rhombohedral V₆GaN (No. 148)
functional: LDA
remark: doubtful: it includes the strain energy of another functional's geometry
ΔEf: -0.51 eV per atom

C14H12Cl6Si2 (P-1), +0.5% biaxial strain in the (001) plane
functional: rVV10
conduction-band effective mass: 2.15 m_e

rhombohedral Ni₃O₈ (No. 148)
functional: MACE-MPA-0 (machine-learned potential)
polycrystalline shear modulus in the Voigt-Reuss-Hill approximation: 80.97 GPa
modulus of elasticity (Hill average): 200.6 GPa
elastic stiffness coefficient c11: 260.9 GPa
elastic stiffness coefficient c12: 97.30 GPa
elastic stiffness coefficient c13: 57.64 GPa
elastic stiffness coefficient c33: 215.9 GPa

cubic UGe₃ (No. 221)
functional: PBEsol
mean atomic volume: 17.7 Å³ per atom
experiment: volume 18.60 Å³/atom (diffraction)

rhombohedral Mg₅Be₂Se₃Te₄ (No. 160)
functional: PET-OMat-S+D3(BJ) (machine-learned potential)
polycrystalline shear modulus in the Voigt-Reuss-Hill approximation: 15.23 GPa
modulus of elasticity (Hill average): 41.22 GPa
elastic stiffness coefficient c11: 71.38 GPa
elastic stiffness coefficient c12: 33.11 GPa
elastic stiffness coefficient c13: 30.42 GPa
elastic stiffness coefficient c33: 92.01 GPa

tetragonal MgMnSn (No. 129), ferromagnetic (100) planes stacked antiferromagnetically
functional: v2-sregTM
magnetic moment: 0.00 μB/atom

orthorhombic Ru₂AgCu₃ (No. 38), +1.5% uniaxial deformation along [001]
functional: HISS
calculated energy gap: 0.00 eV

orthorhombic Ba₂RhPdSn₄ (No. 38), +3% biaxial strain parallel to (100), zero out-of-plane strain
functional: vdW-DF-C09
remark: doubtful: the k-mesh, or the interpolation on it, may be too coarse
D(E) averaged from about 0.2 eV below to about 0.2 eV above EF: 0.493 states/eV per atom

tetragonal CrAu₇ (No. 123)
functional: PBEsol
mean atomic volume: 16.7 Å³ per atom

monoclinic TaPd₆Ni₂ (No. 12)
functional: MACE-MPA-0 (machine-learned potential)
mean atomic volume: 14.6 Å³ per atom

monoclinic HfTaSeTe₃ (No. 6), +2% (001) biaxial strain
functional: rVV10
D(E) averaged from about 0.2 eV below to about 0.2 eV above EF: 0.521 states/eV per atom
strain energy: 6.697 meV atom⁻¹
mean in-plane stress σ∥ (positive = tensile): 1.776 GPa

orthorhombic NbVZr₂Ti₄As₄ (No. 38)
functional: MACE-MPA-0 (machine-learned potential)
mean atomic volume: 16.6 Å³ per atom

tetragonal Au₂InSn (No. 123), cell parameters taken from Au₂AgSn
functional: HSE06
D(E) averaged from about 0.2 eV below to about 0.2 eV above EF: 0.308 states/eV per atom

monoclinic Co₂NiPd (No. 11)
functional: r²SCAN
ΔEf: 0.05 eV per atom

cubic Ba₂PbUO₆ (No. 225)
functional: r²SCAN
ΔEf: -2.84 eV per atom

orthorhombic YTiNi (No. 62)
functional: PBEsol
wavenumber of the lowest-lying optical phonon at the Brillouin zone centre (negative if imaginary): 79.77 1/cm